DFT results

cadmium rhodium oxide (CdRh2O4) (I41/amd), point defect Ir_Rh, 1 of 8 replaced | PET-MAD-S 1.6 (machine-learned potential) | substitutional energy: 0.79 eV
intermetallic VAgAl2 (P4/mmm), (110) face, thickness t = 7.8 Å | HSE12s | density of states within about 0.2 eV of the Fermi energy: 0.350 states/eV per atom
Sn2Pt2S7Te (Cm), neutral S vacancy (site 1 of 5), 24-atom cell | r²SCAN | mean outward relaxation of the nearest neighbours around the defect: 0.151 angstrom | largest displacement of a host atom: 0.678 angstrom
Hf2 S4 Se2 Zr1 (C2) | rVV10 | ΔE_f: -1.56 eV/atom
Sr2CdSb2 (Cmc21), (010) surface, 8.8 Å film | HSE12 | valence band maximum below the vacuum level: 3.32 eV
cesium rubidium lanthanum oxide (CsRbLa2O4) (P-6m2), point defect Hf_La, 1 of 8 replaced | PBEsol | substitutional energy: 1.03 eV
As2 Ga1 In5 Sb4 (Pm), neutral point defect Sb_i, 24-atom cell, μ_i = μ_i(pure element) | PET-MAD-S 1.6 (machine-learned potential) | energy of formation: 0.82 eV
Ta6Mo (R-3m) | rev-vdW-DF2 | density of states within about 0.4 eV of the Fermi energy: 1.185 states/eV per atom
CdSiSb2 (I-42d) | r²SCAN | electron effective mass: 0.05 mₑ
Ga5Al3As4Sb4 (Cm) | PBEsol | G_VRH: 34.09 GPa | VRH Young's modulus: 85.88 GPa | polycrystalline Poisson's ratio ν (Hill average): 0.260 | empirically predicted hardness H_V: 5.148 GPa
ordered W0.75Mo0.25 (P4/nmm), (100) face, thickness t = 9.4 Å | WC (remark: doubtful: it includes the strain energy of another functional's geometry) | surface formation energy: 4.29 J m-2
intermetallic CaBi (P63/mmc), (10-10) face, thickness t = 4.2 Å | r²SCAN | surface formation energy: 0.54 J m-2
CdNiF4, (010) film, about 10 Å thick ({110} on the underlying tetragonal axes), with Cl for the outermost F | r²SCAN | E_vac − E_CBM: 5.08 eV
intermetallic Ti4VPd3 (P4/mmm), neutral point defect v_Pd (site 2 of 2), 32-atom cell, μ_i = μ_i(pure element) | PET-OMat-S (machine-learned potential) | energy of formation: 2.36 eV
WB4 (tungsten tetraboride) (Immm) | r²SCAN | bulk modulus B_0: 300 GPa [observed: WB4 (hexagonal hP10, P63/mmc): bulk modulus = 262.5 GPa (single crystal, 295 K, single-crystal X-ray diffraction under pressure to 54 GPa)]
intermetallic SrAu2Al2 (I4/mmm), (100) face, thickness t = 4.3 Å | r2SCAN+SOC | surface formation energy: 1.13 J m-2
barium titanium nickel arsenide (BaTiNiAs2), slab cut parallel to the (100) plane, with a thickness of about 12 Å | HISS | largest on-site spin moment: 0.885 Bohr magnetons
intermetallic FeOsIn6 (Pmn21) | TM (remark: doubtful: it includes the strain energy of another functional's geometry) | ΔE_f: 0.05 eV/atom
barium rhodium bismuth oxide (Ba3Rh2BiO9) (P-3m1) | PBEsol+DMFT | maximum long-time d-shell magnetic moment in the paramagnetic phase: 0.698 Bohr magnetons | maximum short-time (τ = 0) d-shell moment: 1.512 Bohr magnetons
vanadium iridium carbide (V2IrC) (R3m), (11-20) face, thickness t = 8.5 Å | PBEsol | work function φ: 4.25 eV
Al3 Ga3 N5 P1 (Pm) | HSE06 | calculated widest DOS gap near the Fermi level E_F: 0.629 eV | calculated HOMO-LUMO gap: 0.629 eV
Ni3V2O8 (Cmce), Cu substituting for Ni (site 2 of 2), 1 in 6 | r²SCAN | lattice parameter a: 5.858 angstrom | cell parameter along the b axis: 11.33 angstrom | unit-cell parameter c: 8.288 angstrom | mean dopant–neighbour distance over the 6 closest atoms: 2.068 angstrom | ΔV_atom/V_atom: 0.444 %
magnesium indium vanadium oxide (MgIn2VO6) (R3) | r²SCAN (remark: doubtful: the cell's symmetry or starting geometry may have kept it from a lower structure) | density of states within about 0.4 eV of the Fermi energy: 0.264 states/eV per atom | spin polarization near E_F: 99.99 %
NpO2F2 (neptunyl fluoride) (R-3m) | rVV10+SOC (remark: doubtful: differences from other cells or methods may come from unequal k-meshes, smearings or other settings) | largest on-site spin moment: 0.846 Bohr magnetons | maximum absolute local orbital moment: 0.561 Bohr magnetons